First-principles data

[r2SCAN+rVV10] TiBF (space group Cmcm, orthorhombic): formation energy from the elements = -1.9 eV/atom
[r2SCAN] L21 YPd₂In: formation energy from the elements = -0.9 eV/atom
[r2SCAN+rVV10] Sr₃OI₃Cl (space group P-1, triclinic): formation energy from the elements = -2.4 eV/atom
[r2SCAN] ZnPtF₆ (space group R-3, rhombohedral): formation energy from the elements = -2.0 eV/atom
[r2SCAN+rVV10] Cs2NbOBr5 (space group I4mm): formation energy from the elements = -1.8 eV/atom
[r2SCAN+rVV10] CsCu₂P (space group P4/nmm, tetragonal): formation energy from the elements = -0.3 eV/atom
[r2SCAN] CaTa₂(BO₃)₄ (space group P-1, triclinic): formation energy from the elements = -2.9 eV/atom
[r2SCAN] Tl₄BeO₂F₂ (space group C2, monoclinic): formation energy from the elements = -1.6 eV/atom
[r2SCAN+rVV10] plumbous iodide (PbI₂) (space group Pnma, orthorhombic): formation energy from the elements = -0.7 eV/atom; vs expt.: PbI2 (P-3m1): formation enthalpy = -175.48 kJ/mol (298 K)
[r2SCAN] cubic Laves phase MgCu₂: formation energy from the elements = -0.1 eV/atom; vs expt.: formation enthalpy = -35 kJ/mol (by solution calorimetry in liquid aluminium)
[r2SCAN] Li3Pt2Bi2 (space group P-4m2): formation energy from the elements = -0.5 eV/atom
[vdW-DF-cx] LiCuThI₆ (space group P3, trigonal): formation energy from the elements = -0.9 eV/atom
[r2SCAN] NdAgPo₂ (space group P2₁2₁2₁, orthorhombic): formation energy from the elements = -0.9 eV/atom
[PBEsol] Rb₂NaAlCl₆ (space group Fm-3m, cubic): formation energy from the elements = -1.9 eV/atom
[r2SCAN+rVV10] Ba2BN2Cl (space group R-3m): formation energy from the elements = -1.7 eV/atom
[HSE06] RbYO₂ (space group R-3m, rhombohedral): formation energy from the elements = -2.8 eV/atom
[r2SCAN] Fe₃RuN (space group Pm-3m, cubic): formation energy from the elements = 0.0 eV/atom
[r2SCAN] AuZnGa (space group F-43m, cubic): formation energy from the elements = -0.2 eV/atom
[r2SCAN] In₂PO₂N (space group Cmc2₁, orthorhombic): formation energy from the elements = -1.2 eV/atom
[r2SCAN] BaRe2P2 (space group I4/mmm): formation energy from the elements = -0.6 eV/atom
[r2SCAN+rVV10] AuBr2F (space group C2/m): formation energy from the elements = -0.4 eV/atom
[PBE] ScNi₂Si₂ (space group I4/mmm, tetragonal): formation energy from the elements = -0.8 eV/atom
[r2SCAN] KCuBeCl₄ (space group I-4, tetragonal): formation energy from the elements = -1.5 eV/atom
[r2SCAN] Cu₅Te₂Br (space group Pnma, orthorhombic): formation energy from the elements = -0.1 eV/atom